Simulation summary

| Crystal | Functional | Remark | top zone-centre optical mode [cm-1] | lab value |
|---|---|---|---|---|
| tellurium-I | vdW-DF-cx | without LO-TO splitting | 125 | highest zone-centre phonon 142 cm⁻¹ (Raman) |